Computed values

yttrium(III) selenide [Fddd] by DFT-HSE06 → density 4.740 g/cm³, average distance from each atom to its closest neighbor 2.846 Å, lattice parameter a 8.240 Å, b-axis lattice constant 11.52 Å, c 24.48 Å, average distance from Y to its 6 nearest neighbors 2.861 Å [expt.: density 5.13 g/cm³]
CaScCu₂Si₂ [P-3m1], using the CaScCu₂Ge₂ cell parameters by DFT-r2SCAN → DOS near EF (about ±0.2 eV) 0.376 states/eV per atom
MoZr₂N [C2/m] by DFT-r2SCAN → DOS near EF (about ±0.4 eV) 0.677 states/eV per atom
VZrS₃Se [Cm] by rVV10 → atomic volume 21.2 Å³ per atom
ordered In₀.₈Al₀.₂P₀.₄Sb₀.₆ [R3m] by r2SCAN+rVV10 → formation energy from the elements -0.24 eV/atom
Sr2AgCuO4 [C2/m] by MACE-MPA-0 (machine-learned potential) → softest optical mode frequency at q = 0 (negative if unstable) 32.47 1/cm
HfSi₆C₂Ge₅ [R3m] by DFT-PBEsol → softest optical mode frequency at q = 0 (negative if unstable) 29.88 1/cm
strontium peroxide [Cmcm], uniaxial strain ε = +0.75% along [001] by r2SCAN+D3(BJ) (remark: without LO-TO splitting) → maximum zone-center phonon frequency (no LO-TO splitting) 890 1/cm [expt.: unstrained SrO2 (I4/mmm): highest zone-centre phonon 865 cm⁻¹ (powder, Raman)]
CaIrCoSi₂ [I-4m2] by DFT-PBEsol → softest optical mode frequency at q = 0 (negative if unstable) 176.9 1/cm, ab-plane electron-phonon resistivity at 300 K 15.11 μΩ·cm, 300 K lattice-scattering resistivity along c 9.035 μΩ·cm, λe-ph 0.197, mean free path of electrons at 300 K 13.39 nm
Mg2CdZnSe4 [P-4m2] by r2SCAN+D3(BJ) → ⟨ε∞⟩ 5.210, polarization-averaged long-wavelength refractive index 2.283, birefringence (ne − no) -0.019
TiTa₃Nb₂C₃ [P3m1] by PET-OMat-S (machine-learned potential) → atomic volume 13.9 Å³ per atom
Mo4Rh3Pt [Cmm2] by DFT-PBEsol → softest optical mode frequency at q = 0 (negative if unstable) 103.5 1/cm, λe-ph 0.369, mean free path of electrons at 300 K 8.431 nm